* C5H4O3N2S2 (P-1): r2SCAN+rVV10 shear modulus 10 GPa, Young's modulus 27 GPa
* Tl5Te2I (I4/mcm): r2SCAN+rVV10 shear modulus 13 GPa, Young's modulus 32 GPa
* Ca2Mn2N3H (Cmcm): r2SCAN meta-GGA shear modulus 59 GPa, Young's modulus 149 GPa
* VInO4 (I4_1/a): DFT (PBEsol) shear modulus 38 GPa, Young's modulus 105 GPa
* Ir2MgSi4O12 (P-1): r2SCAN+rVV10 shear modulus 30 GPa, Young's modulus 81 GPa
* Sc3AlO6 (R-3): r2SCAN meta-GGA shear modulus 95 GPa, Young's modulus 246 GPa
* Cu2C3S3 (P-1): r2SCAN meta-GGA shear modulus 25 GPa, Young's modulus 65 GPa
* Ta2Sn4Zr2O13 (P1): r2SCAN meta-GGA shear modulus 61 GPa, Young's modulus 153 GPa
* VWO4 (Pbcn): r2SCAN meta-GGA shear modulus 116 GPa, Young's modulus 300 GPa
* Zn4NiY (Cmcm): r2SCAN meta-GGA shear modulus 29 GPa, Young's modulus 78.4 GPa
* PdH (Fm-3m): r2SCAN+rVV10 shear modulus 42 GPa, Young's modulus 117 GPa
* BaSe2S (P-421m): r2SCAN+rVV10 shear modulus 22 GPa, Young's modulus 54 GPa
* ZrP2S6 (C2/m): r2SCAN+rVV10 shear modulus 10 GPa, Young's modulus 25 GPa
* Ir5Ni5Ba6Rb4O30 (R-3m): r2SCAN meta-GGA shear modulus 38 GPa, Young's modulus 100 GPa
* Tc2MoBa3O9 (P6_3/mmc): r2SCAN meta-GGA shear modulus 74 GPa, Young's modulus 189 GPa
* Be5Te3Se2 (I-4m2): r2SCAN meta-GGA shear modulus 47 GPa, Young's modulus 114 GPa
* Zr2FeMnY2Ca2O12 (Cc): r2SCAN meta-GGA shear modulus 73 GPa, Young's modulus 191 GPa
* MnSi2B12 (Pnma): r2SCAN meta-GGA shear modulus 142 GPa, Young's modulus 335 GPa
* LaMn4Sb12 (Im-3): r2SCAN meta-GGA shear modulus 30 GPa, Young's modulus 74 GPa
* Mg2Ge3O8 (C2/m): r2SCAN meta-GGA shear modulus 65 GPa, Young's modulus 171 GPa
* MnNa2P5O15 (P2_1/m): r2SCAN+U shear modulus 25 GPa, Young's modulus 61 GPa
* Cu5Co3 (R-3m): r2SCAN meta-GGA shear modulus 70 GPa, Young's modulus 185 GPa
* FeMn2B6 (P6_3/mmc): r2SCAN meta-GGA shear modulus 233 GPa, Young's modulus 544 GPa
* Ti3Fe8O16 (P-1): r2SCAN+U shear modulus 55 GPa, Young's modulus 144 GPa
* orthorhombic Cr3C2, NM calculation: r2SCAN meta-GGA shear modulus 185 GPa, Young's modulus 470 GPa [observed: Cr3C2 (Pnma): shear modulus 182 GPa (polycrystal, ultrasonic interferometry), Young's modulus 400 GPa]
* AgIO3 (Pbca): r2SCAN+rVV10 shear modulus 16 GPa, Young's modulus 42 GPa
* MoTiSe2S2 (P3m1): r2SCAN+rVV10 shear modulus 27 GPa, Young's modulus 67 GPa
* Fe5Mn4 (I4/mmm): r2SCAN meta-GGA shear modulus 61 GPa, Young's modulus 151 GPa
* Zn2TeSe (P-4m2): r2SCAN+rVV10 shear modulus 27 GPa, Young's modulus 70 GPa
* GaCr2NbC2 (P6_3/mmc): r2SCAN meta-GGA shear modulus 112 GPa, Young's modulus 278 GPa
* Cu5FeRh6O13 (P-6m2): r2SCAN+U shear modulus 49 GPa, Young's modulus 135 GPa
* NiY2As2 (P6_3/mmc): r2SCAN meta-GGA shear modulus 55 GPa, Young's modulus 139 GPa